Calculated properties

Within r2SCAN, Mg2AsBiO6 (R3) (on the lattice of Mg2ScBiO6) is found to have a CBM effective mass of 0.75 m_0.

β-quartz silica (+0.8% uniaxial strain along [0001]) was studied in r2SCAN, where its average volume per atom equals 13.7 Å3/atom. Measurements on unstrained SiO2 (P6222) find a volume of 13.23 Å³/atom (diffraction).